DFT results

At the LDA level, Mg2CuSn (P4/mmm) shows a mean atomic volume of 18.3 Å³ per atom.
According to optB88-vdW, Zr3S4Te2 (P3m1) has a calculated bandgap of 0.00 eV.
At the AM05 level, NiAu3In2 (P-3m1) shows an electronic DOS in a window of about ±0.2 eV centered on the Fermi energy of 0.323 states/eV per atom.
At the HSE06 level, LaInO3 (P6_3/mmc) (biaxial ε∥ = -2.4%, (0001) plane) shows a cell parameter a of 3.731 angstrom, a lattice parameter c of 12.68 angstrom, a mass density of 6.557 g/cm^3, an average nearest-neighbour interatomic distance of 2.172 angstrom, a shortest center-to-vertex distance in the In coordination polyhedron of 2.099 angstrom and a longest In bond length in the first coordination shell of 2.154 angstrom.
According to GFN1-xTB (tight binding), In4AlP5 (I-4m2) (remark: without LO-TO splitting) has a highest phonon wavenumber at q = 0 (without LO–TO splitting) of 366 1/cm.
According to r2SCAN, Na2Al2S3Se (C2) has an electron effective mass m* of 0.29 m_e.
At the HSE06 level, D022 TaAl3 (I4/mmm) (-1.5% biaxial strain in the (100) plane) shows a mean atomic volume of 15.3 Å³ per atom. As measured, unstrained TaAl3 (I4/mmm) has a volume of 15.75 Å³/atom (293 K, diffraction).
According to PBEsol, Y3RuAl3Sn2 (P-62m) (in the Sc3RuAl3Sn2 lattice) has a room-temperature resistivity of 46.0 μΩ-cm.